Calculated properties

Formula	Symmetry	System	Method	Remark	Result	lab value
PdRuSi$_2$	P2$_1$	-	PBEsol	-	E$_f$ -0.7 eV per atom	-
CoWP	Pnma	+1.5% biaxial strain in the (001) plane	WC	-	D(E) averaged from about 0.4 eV below to about 0.4 eV above E$_F$ 0.615 states/eV per atom; strain energy 7.972 meV/atom; average in-plane stress (σ$_{xx}$ + σ$_{yy}$)/2 (tensile > 0) 6.935 GPa	-
CoMo	Pm-3m	-	LDA	not the ground state	magnetic moment 0.6 Bohr magnetons per atom	-
Al$_2$As$_2$CoFe	R-3m	+2% biaxial strain in the (11-20) plane	MACE-MPA-0 (machine-learned potential)	-	strain energy 4.221 meV/atom; average in-plane stress (σ$_{xx}$ + σ$_{yy}$)/2 (tensile > 0) 2.153 GPa	-
NbSi$_8$Ti$_2$Zr	Pm	-	r²SCAN	-	atomic volume 15 Å3/atom	-
CuO	-	ultrathin sheet	r²SCAN	-	D(E) averaged from about 0.2 eV below to about 0.2 eV above E$_F$ 0.419 states/eV per atom	-
wurtzite SZn	-	-	GW (G0W0 from PBE)	-	computed direct gap E$_g$,dir 3.382 eV	band gap 3.91 eV (2H, 2 K, gap at Gamma)
TaHfC	P3m1	-	revTPSS	-	E$_f$ -0.7 eV per atom	-
ordered Cd$_{0.25}$Hg$_{0.75}$S$_{0.5}$Se$_{0.5}$	P3m1	-	Stillinger-Weber (force field)	-	atomic volume 26 Å3/atom	-
AsGa$_3$PSb	P3m1	on the lattice of In3PAsSb	PBE	-	average distance from each atom to its closest neighbor 2.635 angstrom; mean Ga-site bond distance (CN = 4) 2.715 angstrom	-
CdS$_4$Y$_2$ thiospinel	-	-1.5% biaxial strain in the (001) plane	PBEsol	-	electron band mass 0.22 mₑ	-
Hg3ZnCdSeTe4	Cm	+2.4% biaxial strain in the (010) plane	PBE	-	maximum distance from Se to its first-shell neighbors 2.779 angstrom; strain perpendicular to the (010) plane -1.832 %	-
Nb$_2$O$_8$VW	Pm	-	PET-OMat-S (machine-learned potential)	doubtful: it relaxed to a cell whose proportions differ from the given one's by over 8%	frequency of the lowest Γ-point optical mode (negative values denote imaginary frequencies) 38.33 cm⁻¹	-
AuCu3-type Sn$_3$Y	-	on the lattice of YPb3	LDA	without LO-TO splitting	highest optical phonon frequency at Γ 123 cm⁻¹	-
Al$_2$GaLaO$_6$	R3	-	r2SCAN+rVV10	-	atomic volume 10 Å3/atom	-
In2Al2NAs3	Pm	-	RPBE	-	computed E$_g$ 0.0 eV	-
CaMgTe$_2$	P3m1	-	PBEsol	-	a 4.737 angstrom; cell parameter along the c axis 7.840 angstrom; D$_{calc}$ 3.482 g/cm³; average distance from each atom to its closest neighbor 2.846 angstrom; minimum first-shell distance around Mg 2.776 angstrom; maximum distance from Mg to its first-shell neighbors 2.856 angstrom	-
LiMg$_2$Mn$_3$O$_8$	R3m	-3.6% biaxial strain in the (0001) plane	CHGNet 0.3.0 (machine-learned potential)	-	strain energy 16.38 meV/atom; average in-plane stress (σ$_{xx}$ + σ$_{yy}$)/2 (tensile > 0) -7.558 GPa	-
BiO$_6$Pb$_2$Ta	Amm2	-	PBE	-	electron band mass 0.60 mₑ	-
GaIn$_2$Te$_3$	P-3m1	-	PBEsol	-	atomic volume 27 Å3/atom	-
Cs2AuPI6	P4/mmm	-	r²SCAN	-	E$_f$ -0.9 eV per atom	-
Hf$_5$N$_6$Nb	P-3m1	-	LDA	-	E$_f$ -2.1 eV per atom	-
CrF$_6$K$_3$	Fm-3m	-	LDA	-	magnetic moment 0.3 Bohr magnetons per atom	-
Pb3Cd2S3Se2	R3m	-	PET-OMat-S (machine-learned potential)	without LO-TO splitting	highest optical phonon frequency at Γ 225 cm⁻¹	-
cubic perovskite O$_3$SrTi	-	-1.5% uniaxial strain along [001], other dimensions held	PET-OMat-S (machine-learned potential)	without LO-TO splitting	highest optical phonon frequency at Γ 538 cm⁻¹	unstrained O3SrTi (cubic perovskite, Pm-3m): highest zone-centre phonon 546.1 cm⁻¹ (single crystal, 300 K, FTIR reflectivity)
AuNiSn$_2$Tl$_2$	Pna2$_1$	-	PBE	-	E$_f$ 0.0 eV per atom	-
CoW$_7$	C2/m	on the lattice of W7Mo	r²SCAN	-	magnetic moment 0.3 Bohr magnetons per atom	-
Mg$_2$P$_4$SiZr	I-4	at 10 GPa	PET-MAD-S 1.6 (machine-learned potential)	-	atomic volume 16 Å3/atom	-
GeBiSbTe4	#166	at 4 GPa	r2SCANh	-	computed direct gap E$_g$,dir 0.381 eV	GeBiSbTe4 (trigonal, R-3m) at ambient pressure: band gap 0.2 eV
Al$_2$As$_2$GaP	P3m1	-	HSEsol	-	computed direct gap E$_g$,dir 2.230 eV	-
ScZn	Pm-3m	on the lattice of ZnEr	PBEsol	-	computed E$_g$ 0.0 eV	-
ordered CaZr$_{0.5}$Hf$_{0.5}$O$_3$	I4/m	-	r²SCAN	-	E$_f$ -3.6 eV per atom	-